First-principles data

Q: What does PBE+D3(BJ) give for Mo2SSe2Te in P3m1?
A: The calculated energy band gap is 0.36 eV.

Q: What does GLLB-SC give for SnGeSe2 in Pmn21?
A: The harmonic average of the effective mass of holes over crystal directions is 0.255 m_0.

Q: What does rSCAN give for AgNaCl2 in R-3m (remark: doubtful: it includes the strain energy of another functional's geometry)?
A: The ΔHf is -1.34 eV atom⁻¹.

Experiment gives LiTaO3 (R3c) a = 5.153, c = 13.767 Å (powder XRD) and a density of 7.454 g/cm³ (R3c).
Task: estimate the DFT (PBEsol) result for ferroelectric LiTaO3 in R3c.
Answer: a-axis lattice constant 5.144 Å, cell parameter along the c axis 13.78 Å, crystal density 7.442 g cm⁻³, mean nearest-neighbour (NN) spacing 1.945 Å, d_min(Li–first shell) 2.038 Å and largest Li–ligand distance in the first coordination shell 2.285 Å